{"compound": "CdAlSbSe", "space_group": "R3m", "method": "r²SCAN", "atomic volume [Å³/atom]": 29.0}
{"compound": "VMnIn", "space_group": "I4mm", "method": "LDA", "atomic volume [Å³/atom]": 14.0}
{"compound": "ordered Mg0.5Zn0.5O", "space_group": "P-6m2", "system": "at 4 GPa", "method": "r²SCAN", "atomic volume [Å³/atom]": 10.9}
{"compound": "Ba2Zn2AsSbF2", "space_group": "P4mm", "method": "vdW-DF-cx", "atomic volume [Å³/atom]": 22.0}
{"compound": "RbCd4P2Sb", "space_group": "R-3m", "method": "MACE-MPA-0 (machine-learned potential)", "atomic volume [Å³/atom]": 28.1}
{"compound": "InGaAlP3", "space_group": "P3m1", "system": "+1% (0001) biaxial strain", "method": "PET-OMAD-S (machine-learned potential)", "atomic volume [Å³/atom]": 22.3}
{"compound": "Li2HfCl6", "space_group": "R-3", "system": "-1% [11-20] uniaxial strain", "method": "optB88-vdW", "atomic volume [Å³/atom]": 21.9}
{"compound": "Sr2SiO4", "space_group": "Fddd", "method": "LDA", "atomic volume [Å³/atom]": 14.5}
{"compound": "ScIn3GaN5", "space_group": "R3m", "system": "-0.75% biaxial strain in the (0001) plane", "method": "PBEsol", "atomic volume [Å³/atom]": 14.2}
{"compound": "VPtGe", "space_group": "P2_1/m", "method": "PBEsol", "atomic volume [Å³/atom]": 14.2}
{"compound": "Mg2CdSc6In3", "space_group": "C2/m", "method": "PBEsol", "atomic volume [Å³/atom]": 21.7}
{"compound": "Rh4CuAl5", "space_group": "P-6m2", "method": "HSE06", "atomic volume [Å³/atom]": 14.0}
{"compound": "Y2PtZn", "space_group": "Amm2", "method": "r²SCAN", "atomic volume [Å³/atom]": 22.7}
{"compound": "Cs2SrPbBi2", "space_group": "P-4m2", "method": "SevenNet-l3i5 (machine-learned potential)", "remark": "doubtful: it relaxed to a cell whose proportions differ from the given one's by over 8%", "atomic volume [Å³/atom]": 48.4}
{"compound": "CoIrGe2", "space_group": "Pmn2_1", "system": "-1% [010] uniaxial strain", "method": "PET-MAD-S 1.6 (machine-learned potential)", "atomic volume [Å³/atom]": 14.4}
{"compound": "skippenite (Bi2Se2Te)", "system": "at 3 GPa", "experimental value": "Bi2Se2Te (R-3m) at ambient pressure: volume 29.43 Å³/atom (diffraction)", "method": "r2SCAN+D3(BJ)", "atomic volume [Å³/atom]": 28.8}